First-principles data

At the r²SCAN level, CoNi$_{3}$Ge$_{2}$Si$_{2}$ (No. 31) shows a volume of 12.5 Å³ per atom.

According to r²SCAN, Sc$_{3}$PbB$_{5}$ (No. 187) has a volume of 12.7 Å³ per atom.

According to HSE, Ba$_{12}$Sr$_{4}$Ca$_{7}$Mo$_{8}$O$_{45}$(BO$_{3}$) (No. 1) has a volume of 14.5 Å³ per atom.

According to r2SCAN+rVV10, Li2AuGeTe4 (I-42m) has a volume of 29.4 Å³ per atom.

According to r²SCAN, SrHg$_{4}$O$_{5}$ (No. 87) has a volume of 15.0 Å³ per atom.

According to r2SCAN+rVV10, Ge$_{30}$Sb$_{7}$ (No. 10) has a volume of 24.9 Å³ per atom.

At the r²SCAN level, Ru3Nb4O14 (P42/mnm) shows a volume of 11.3 Å³ per atom.

At the r2SCAN+rVV10 level, YI (P4/nmm) shows a volume of 33.7 Å³ per atom.

According to r²SCAN, Ti2Ni3Si (P63/mmc) has a volume of 12.4 Å³ per atom.

At the r2SCAN+rVV10 level, La2O(CO3)2 (P42/m) shows a volume of 17.8 Å³ per atom.

According to r²SCAN, HgMnTe$_{3}$O$_{12}$ (No. 3) has a volume of 13.6 Å³ per atom.

At the r²SCAN level, BaSc$_{35}$As$_{25}$S$_{10}$ (No. 25) shows a volume of 20.2 Å³ per atom.

At the vdW-DF-cx level, Rb2KRh2I9 (P-3m1) shows a volume of 37.2 Å³ per atom.

According to HSE, Ge3Te2O12 (R-3) has a volume of 14.2 Å³ per atom.

At the r²SCAN level, Ag$_{2}$HgGeSe$_{2}$S$_{2}$ (No. 1) shows a volume of 24.6 Å³ per atom.

According to r2SCAN+rVV10, β-aluminum telluride has a volume of 33.3 Å³ per atom.

According to HSE, Ca$_{4}$CdO$_{5}$ (No. 87) has a volume of 13.6 Å³ per atom.

At the GGA-PBEsol level, ThHfC$_{2}$ (No. 166) shows a volume of 15.2 Å³ per atom.

At the HSEsol level, Cs$_{16}$Ag$_{7}$Bi$_{8}$InBr$_{48}$ (No. 146) shows a volume of 35.6 Å³ per atom.

According to r2SCAN+rVV10, Bi7As9O23 (P1) has a volume of 15.3 Å³ per atom.

At the r2SCAN+rVV10 level, Ra$_{5}$N$_{3}$ (No. 12) shows a volume of 33.2 Å³ per atom.

According to GGA-PBEsol, ScMgHfNb$_{2}$Al$_{5}$ (No. 166) has a volume of 17.4 Å³ per atom.

At the r2SCAN+U level, manganese(II) fluoride (MnF$_{2}$) (No. 141) shows a volume of 14.8 Å³ per atom. Experimentally, MnF2 (P42/mnm) has a volume of 13.10 Å³/atom (diffraction).

According to r²SCAN, BiCuO2 (C2/m) has a volume of 17.3 Å³ per atom.

According to r2SCAN+rVV10, Rb4Y2CdHfO8 (P312) has a volume of 16.1 Å³ per atom.

According to r²SCAN, Sr$_{2}$MgSi$_{2}$ (No. 127) has a volume of 27.0 Å³ per atom.

According to r²SCAN, Hf7Ir2N6 (R-3m) has a volume of 12.8 Å³ per atom.

At the r2SCAN+rVV10 level, TcSn7InAg15Se8S16 (P1, no. 1) shows a volume of 24.9 Å³ per atom.

According to r2SCAN+rVV10, NaZn3AlS5 (P212121) has a volume of 19.6 Å³ per atom.

At the r²SCAN level, Gd$_{3}$Bi$_{5}$O$_{12}$ (No. 217) shows a volume of 17.0 Å³ per atom.

According to r2SCAN+rVV10, In$_{2}$TeSe$_{4}$ (No. 12) has a volume of 28.7 Å³ per atom.

At the r²SCAN level, CaLaCo2N2 (P-4m2) shows a volume of 15.6 Å³ per atom.